Computed values

NaPrTc2O6 (space group R32) by DFT (r2SCAN) -> density 6.39 g/cm³, energy above competing phases 10 meV/atom
lithium perchlorate (LiClO<sub>4</sub>) (space group Cmcm) by r2SCAN+rVV10 -> magnetic moment 0.00 μB/atom
NiMn<sub>2</sub>F<sub>6</sub> (nickel manganese fluoride) (space group P4<sub>2</sub>/mnm) by r2SCAN+U -> magnetic moment 0.00 μB/atom
molybdenum(VI) tetrachloride oxide (MoOCl<sub>4</sub>) (space group I4) by r2SCAN+rVV10 -> density 3.06 g/cm³, energy above competing phases -40 meV/atom, cohesive energy 3.67 eV/atom
Fe<sub>5</sub>O<sub>6</sub>F<sub>2</sub> (space group C2) by r2SCAN+U -> volume 11.6 Å³/atom
Li<sub>3</sub>CoFe<sub>5</sub>F<sub>18</sub> (lithium cobalt iron fluoride) (space group P321) by r2SCAN+U -> volume 11.3 Å³/atom
SFWO (Sr<sub>2</sub>FeWO<sub>6</sub>) (space group P2<sub>1</sub>) by r2SCAN+U -> largest atomic moment 3.35 μB, magnetisation 0.00 T, lead of parallel spins over the best other order -42 meV per magnetic atom [lab value: Sr2FeWO6 (P21/c): ordered moment = 3.86 μB (for Fe, 10 K, neutron powder diffraction)]
MnVF<sub>4</sub> (manganese vanadium fluoride) (space group Cmmm) by DFT (r2SCAN) -> density 3.97 g/cm³, energy above competing phases 3 meV/atom, cohesive energy 4.87 eV/atom
CsScSe<sub>2</sub> (cesium scandium selenide) (space group R-3m) by DFT (r2SCAN) -> formation energy -1.84 eV/atom
Na<sub>3</sub>BaNbO<sub>5</sub> (sodium barium niobium oxide) (space group C2/m) by r2SCAN+rVV10 -> density 4.27 g/cm³, energy above competing phases 0 meV/atom, cohesive energy 5.21 eV/atom
BPH3F5 (space group P1) by r2SCAN+D4 -> formation energy -1.93 eV/atom
KNi<sub>4</sub>Se<sub>2</sub> (potassium nickel selenide) (space group Cmmm) by r2SCAN+rVV10 -> volume 16.6 Å³/atom
CaRhAs (space group P213) by DFT (r2SCAN) -> magnetic moment 0.00 μB/atom
RbLi2YF6 (space group No. 11) by DFT (r2SCAN) -> density 3.66 g/cm³, cohesive energy 4.93 eV/atom
Ta<sub>2</sub>V<sub>3</sub>B<sub>4</sub> (tantalum vanadium boride) (space group Immm) by DFT (r2SCAN) -> volume 10.6 Å³/atom
K<sub>2</sub>Ni<sub>4</sub>P<sub>3</sub> (potassium nickel phosphide) (space group Amm2) by r2SCAN+rVV10 -> density 3.88 g/cm³, cohesive energy 3.97 eV/atom, states at Fermi level 0.44 per eV per atom